Within hybrid DFT (HSE06), Au$_2$ZnGa$_2$ (space group No. 164) is found to have a calculated energy band gap of 0.00 eV. Within hybrid DFT (HSE06), Y6BiO12 (space group R-3) (-4.5% biaxial strain in the (11-20) plane) is found to have a calculated energy band gap of 0.00 eV. Within HSEsol, InAl$_2$N$_3$ (space group No. 44) (biaxial ε$_∥$ = +1%, (010) plane) is found to have a calculated energy band gap of 2.84 eV. Within GW (G0W0 from HSE06), sodium hexafluorotantalate (NaTaF$_6$) (space group No. 132) is found to have a calculated energy band gap of 11.23 eV. Mg$_4$SnSe$_2$Te$_3$ (space group No. 160) (biaxial ε$_∥$ = +2%, (0001) plane) was studied in hybrid DFT (HSE06), where its calculated energy band gap equals 0.39 eV. Li$_2$ScMnSe$_4$ (space group No. 10) was studied in r2SCAN+rVV10, where its calculated energy band gap equals 0.00 eV. Within DFT (r2SCAN), TiIrAl2 (space group Cmmm) is found to have a calculated energy band gap of 0.00 eV. SrSnPbTe3 (space group Imm2) (on the lattice of CaSnPbTe3) was studied in r2SCAN+SOC, where its calculated energy band gap equals 0.59 eV. NiCoO2 (space group R-3m) (+3.6% biaxial strain in the (0001) plane, other dimensions held) was studied in optB88-vdW, where its calculated energy band gap equals 0.00 eV. Within HISS, PbSiGe$_2$ (space group No. 25) (using the SnSiGe$_2$ cell parameters) (remark: doubtful) is found to have a calculated energy band gap of 0.35 eV. CsAg$_2$RhF$_6$ (space group No. 148) (+0.8% uniaxial deformation along [11$\bar{2}$0]) was studied in hybrid DFT (HSE06), where its calculated energy band gap equals 3.92 eV. Ba$_5$Sb$_2$OS (space group No. 123) was studied in DD-RSH-CAM, where its calculated energy band gap equals 1.35 eV. Within DFT-PBEsol, NbW2Mo9 (space group Immm) is found to have a calculated energy band gap of 0.00 eV. Within BEEF-vdW, SnGe (space group No. 164) (biaxial ε$_∥$ = -0.8%, (0001) plane) is found to have a calculated energy band gap of 0.00 eV. 3R-tungsten disulphide (biaxial ε$_∥$ = -2.4%, (0001) plane) was studied in r2SCANh, where its calculated energy band gap equals 1.71 eV. When unstrained WS2 (3R, R3m) is measured, the optical gap is 2.07 eV. LaHg$_3$Al (space group No. 107) was studied in hybrid DFT (HSE06), where its calculated energy band gap equals 0.00 eV. Ti$_2$AlN MAX phase was studied in TPSS, where its calculated energy band gap equals 0.00 eV. When it is measured, the band gap is 0 eV (MAX phase, a metal, no gap). Within GW (G0W0 from r2SCAN), ScAgO2 (space group P63/mmc) (at 16 GPa) is found to have a calculated energy band gap of 3.74 eV. Experiment gives ScAgO2 (R-3m) at ambient pressure an optical gap of 3.8 eV (powder, diffuse reflectance). Hf$_2$CoN (space group No. 63) (-0.8% uniaxial deformation along [010]) was studied in hybrid DFT (HSE06), where its calculated energy band gap equals 0.00 eV. Within SOGGA, Cu$_4$P (space group No. 87) is found to have a calculated energy band gap of 0.00 eV. stishovite (SiO2) (space group P42/mnm) was studied in GW (G0W0 from PBEsol), where its calculated energy band gap equals 8.23 eV. As measured, it has an optical gap of 8.75 eV (single crystal, 290 K, optical absorption threshold). Within sX-LDA, BaMg$_2$Bi$_2$ (space group No. 139) is found to have a calculated energy band gap of 0.26 eV. Within hybrid DFT (HSE06), tetragonal silicon(IV) sulfide (-3% uniaxial deformation along [001]) is found to have a calculated energy band gap of 4.25 eV. Within DFT (LDA), Cd2HgS2Te (space group Imm2) is found to have a calculated energy band gap of 0.00 eV. Within hybrid DFT (HSE06), K2PtCl6-type rubidium hexachloroplumbate(IV) (using the Rb$_2$PoCl$_6$ cell parameters) is found to have a calculated energy band gap of 2.46 eV. BeZnSe$_2$ (space group No. 160) (+2% uniaxial deformation along [0001]) was studied in hybrid DFT (HSE06), where its calculated energy band gap equals 3.23 eV. Co$_3$Ge (space group No. 221) was studied in hybrid DFT (HSE06), where its calculated energy band gap equals 0.00 eV. In$_3$Ga$_5$P$_2$As$_6$ (space group No. 160) (biaxial ε$_∥$ = -0.8%, (0001) plane) was studied in mBEEF, where its calculated energy band gap equals 0.26 eV. Within SCAN, Sr$_2$CaSnO (space group No. 123) is found to have a calculated energy band gap of 0.00 eV. beta-cristobalite-type GeO2 (space group I-42d) (+2% biaxial strain in the (001) plane) was studied in GW (G0W0 from r2SCAN), where its calculated energy band gap equals 6.85 eV. Experimentally, unstrained GeO2 (rutile, P42/mnm) has a band gap of 4.68 eV (10 K, optical absorption). Within DFT (r2SCAN), A15 V$_3$Ir (space group No. 223) (+3% uniaxial deformation along [001]) is found to have a calculated energy band gap of 0.00 eV. Measurements on unstrained V3Ir (A15, Pm-3n) find a band gap of 0 eV (a metal, no gap). monoclinic Cd4 Mg2 S1 Se4 Te1 (space group C2/m) was studied in hybrid DFT (HSE06), where its calculated energy band gap equals 0.33 eV.